PET-OMat-S (machine-learned potential) gives orthorhombic Ni₄PtPdFe₂B₄ [No. 38] a cell volume per atom of 9.8 Å3/atom. PET-OMat-S (machine-learned potential) gives rhombohedral RhKF₆ [No. 148] (pressurized to 15 GPa) a cell volume per atom of 11.3 Å3/atom. GGA-PBEsol predicts that monoclinic Sc₂Cu₂SO₃ [No. 8] has a cell volume per atom of 13.2 Å3/atom. HSE gives cubic Ga₃AlPt₄Ge₄ [No. 215] a cell volume per atom of 17.6 Å3/atom. r2SCAN+SOC gives orthorhombic Zn₄YSr [No. 71] a cell volume per atom of 22.1 Å3/atom. r²SCAN predicts that trigonal GaIn₂NSb₂ [No. 156] (biaxial ε∥ = +3%, (112̄0) plane) has a cell volume per atom of 26.9 Å3/atom. r²SCAN gives 2H-YCuO2 [P63/mmc] (+0.5% biaxial strain in the (0001) plane) a cell volume per atom of 15.4 Å3/atom. MACE-MPA-0 (machine-learned potential) gives chalcopyrite GaAgSe₂ a cell volume per atom of 25.8 Å3/atom. In experiments on it, the volume is 24.42 Å³/atom (diffraction). PET-OMat-S (machine-learned potential) predicts that Ac2SeSBr2 [P-4m2] (+1.5% biaxial strain in the (001) plane) has a cell volume per atom of 34.2 Å3/atom. HSE gives orthorhombic AlAuInSc [No. 47] a cell volume per atom of 19.1 Å3/atom. DFT-LDA predicts that trigonal NiIr₂Si₆ [No. 164] has a cell volume per atom of 14.4 Å3/atom. DFT-LDA gives trigonal Zn₄Cd₂S₃Se₃ [No. 156] (biaxial ε∥ = +0.5%, (101̄0) plane) a cell volume per atom of 22.0 Å3/atom. GGA-PBEsol gives hexagonal GaBr₂I [No. 194] (biaxial ε∥ = -1.5%, (112̄0) plane) a cell volume per atom of 39.1 Å3/atom. DFT-LDA predicts that tetragonal ordered Sc₀.₅Al₀.₅N [No. 123] (biaxial ε∥ = +1.2%, (001) plane) has a cell volume per atom of 9.9 Å3/atom. TM predicts that rhombohedral InLuB₂O₆ [No. 148] has a cell volume per atom of 11.0 Å3/atom. PET-OMat-S+D3(BJ) (machine-learned potential) gives hexagonal Li₃P [No. 194] a cell volume per atom of 13.4 Å3/atom. In experiments on it, the volume is 14.63 Å³/atom (167 K, diffraction).